First-principles data

C40 NbSi2 [P6422], (0001) surface, 8.8 Å film by DFT-PBEsol => vacuum work function 4.05 eV [experimental value: NbSi2 (P6222): work function = 4.19 eV (298 K)]
Hf2ZrS3Se3 [P3m1] by rev-vdW-DF2 => lattice parameter along the a axis 3.690 angstrom, cell length c 17.97 angstrom
orthorhombic SiGeO4 [C222_1, orthorhombic] by GLLB-SC => theoretical band gap 7.71 eV
(11-20)-oriented trigonal indium scandium nitride InSc2N3 surface [P3m1, trigonal], 6.9 Å thick film by DFT-HSE06 => E_vac − E_VBM 4.68 eV
rhombohedral aluminum gallium zinc oxide AlGaZnO4 [R3m, rhombohedral] by DFT (LDA) => theoretical band gap 2.07 eV
(110)-oriented tetragonal CsTlClBr surface [P4mm, tetragonal], 3.4 Å thick film by DFT-PBE => E_vac − E_VBM 5.21 eV
orthorhombic cesium rubidium calcium arsenide Cs3Rb2Ca2As3 [Imm2, orthorhombic] by PBEsol0 (remark: doubtful: it includes the strain energy of another functional's geometry) => enthalpy of mixing ΔH_mix from the I4/mmm end members Rb5Ca2As3 and Cs5Ca2As3 7.983 meV per atom
Co2NiSi6 [Immm], Cu substituting for Co, 25% Cu by DFT-PBEsol => density of states within about 0.4 eV of the Fermi energy 0.201 states/eV per atom
WAlN2 [P3m1], (11-20) surface, 7.4 Å film by DFT-PBEsol => E_surf 1.53 J/m2
monoclinic Ni3Pt5GeSi3 [Pm, monoclinic] by revTPSS => density of states within about 0.4 eV of the Fermi energy 0.283 states/eV per atom
tetragonal cobalt nickel cadmium germanide CoNiCdGe [P4mm, tetragonal] by DFT-PBEsol (remark: without LO-TO splitting) => maximum zone-center phonon frequency (no LO-TO splitting) 249 cm⁻¹
4H-Ge, neutral hydrogen in an interstitial position (H_{i}), 72-atom cell, μi = μi(pure element) by PET-OMAD-S (machine-learned potential) => E_f 1.05 eV
Ga3AlPAs3 [R3m], (11-20) surface, 9.9 Å film by DFT-PBEsol => CBM depth below vacuum 4.41 eV
fcc Ag, substitutional cadmium (Cd_{Ag}), 1/27 substitution by DFT-r2SCAN (remark: doubtful) => substitution energy -0.35 eV
trigonal Ga5Al3N3As5 [P3m1, trigonal] by DFT-PBE (remark: doubtful: it includes the strain energy of another functional's geometry) => enthalpy of formation -0.25 eV atom⁻¹
rhombohedral Cd5STe4 [R3m, rhombohedral] by SCAN (remark: doubtful: it includes the strain energy of another functional's geometry) => enthalpy of formation -0.50 eV atom⁻¹
trigonal Pb2GeSi3C6 [P31m, trigonal] by LAK (remark: doubtful: it includes the strain energy of another functional's geometry) => enthalpy of formation 0.63 eV atom⁻¹
Sn3Ge2 [P4/mbm], (100) surface, 8.0 Å film by DFT-PBEsol => vacuum work function 4.16 eV
monoclinic cadmium zinc telluride Cd2ZnTe3 [Cm, monoclinic], antimony replacing zinc (Sb_{Zn}), 1/5 substitution by r2SCAN+rVV10 => substitution energy 2.73 eV
(100)-oriented orthorhombic mercury zinc fluoride HgZnF4 surface [Cmmm, orthorhombic], 10.5 Å thick film by PBEsol+D3(BJ) => E_surf 0.69 J/m2
Li2ZrTeO6 [R3], Ni substituting for Li (site 2 of 2), 1 in 8 by DFT-r2SCAN => lattice parameter along the a axis 5.181 angstrom, cell length c 14.03 angstrom, avg. dopant–NN distance (3 neighbors) 2.034 angstrom, volume change per atom 1.506 %
CrFe2, (10-10) film, about 10 Å thick ({211} on the underlying cubic axes), with Mn for the outermost Fe by DFT-PBEsol (remark: doubtful) => net spin moment 1.27 μB/atom
rhombohedral bismuth telluride Bi2Te3 [R-3m, rhombohedral] by HSE06@PBE => theoretical lowest direct bandgap 0.524 eV [experimental value: smallest direct gap = 0.18 eV]
tetragonal Be2SiGeAs4 [I-4, tetragonal] by DFT-PBE (remark: doubtful) => relative permittivity εr (electronic contribution, averaged over directions) 12.01, static refractive index n(0) averaged over directions 3.466
tetragonal Rb2CdI2Cl2 [I4/mmm, tetragonal] by MS2 (remark: doubtful: the cell and its end members may not have kept one structure) => enthalpy of mixing ΔH_mix from the I4/mmm end members Rb2CdCl4 and Rb2CdI4 -34.69 meV per atom
trigonal InGaSSe [P-3m1, trigonal], 2D sheet, number of layers: 3 by HSEsol => theoretical band gap 1.74 eV
rutile (TiO2), (001) facet, 4.4 Å thick film by PW91 => theoretical lowest direct bandgap 1.399 eV [experimental value: bulk TiO2 (rutile, P42/mnm): smallest direct gap = 3.2 eV]
orthorhombic Si3C2Ge [C222_1, orthorhombic] by GLLB-SC => me* 0.26 m_e
PbSn3O8 [Cmmm], (010) surface, 6.9 Å film by DFT-PBE => mean NN distance 2.052 angstrom, film thickness t from the outermost nuclear positions 6.465 angstrom, minimum interatomic distance 2.005 angstrom
(100)-oriented β-tin-type InSb surface, 11.9 Å thick film by DFT-PBE => mean NN distance 3.079 angstrom, film thickness t from the outermost nuclear positions 9.628 angstrom, minimum interatomic distance 3.068 angstrom
YSc2AlN4 [C2/m], Zr substituting for Sc, under +1% of biaxial strain in the (100) plane ({0001} on the underlying hexagonal axes), 12.5% Zr by DFT-PBE => lattice parameter along the a axis 10.59 angstrom, length of lattice vector b 3.231 angstrom, cell length c 5.647 angstrom, avg. dopant–NN distance (6 neighbors) 2.259 angstrom, volume change per atom 0.117 %
FeB-type MnB [Pnma, orthorhombic] by DFT-PBEsol => lattice parameter along the a axis 5.376 angstrom, length of lattice vector b 2.969 angstrom, cell length c 4.074 angstrom, ρ 6.715 g/cm^3, mean NN distance 1.973 angstrom, minimum interatomic distance 1.801 angstrom [experimental value: a = 5.56, b = 2.977, c = 4.145 Å (diffraction, on the paper's own axes), density = 6.2 g/cm³ (288 K)]